Computed values

| Compound | Space group | Case | Method | Result | measured |
|---|---|---|---|---|---|
| Re1 Zr8(20-1) surface | C2/m, monoclinic | - | r²SCAN | surface energy γ 1.65 J m-2 | - |
| zirconium titanate | Pc, monoclinic | - | r2SCAN+rVV10 | theoretical electronic band gap 3.36 eV | ZrTiO4 (alloy, Pbcn): band gap = 3.65 eV (diffuse reflectance at room temperature) |
| RbSc5Te8 | C2/m | temperature: 300 | r²SCAN | r2SCAN Boltzmann-transport lattice thermal conductivity κ_l along the best-conducting direction at 300 K 0.91 W/(m·K); lattice contribution to the thermal conductivity at 300 K (directional average, single isotope per element, r2SCAN + BTE) 0.63 W/(m·K); four-phonon scattering rate of heat-carrying phonons normalized to their total rate at 300 K (Boltzmann equation, r2SCAN functional) 22.6 %; phonon MFP at 50% of cumulative κ_L at 300 K from the Boltzmann transport equation with r2SCAN 2.9 nm; κ_lat along the a axis at 300 K from the phonon Boltzmann equation in r2SCAN 0.49 W/(m·K); κ_L along b at 300 K (r2SCAN, phonon BTE) 0.91 W/(m·K) | - |
| K12TaO6 | R-3 | - | r²SCAN | crystal density 1.84 g/cm³; energy above the lowest-energy combination of other phases 65 meV per atom; cohesive energy per atom 3.21 eV atom⁻¹; DOS at the Fermi level 0.26 per eV per atom | - |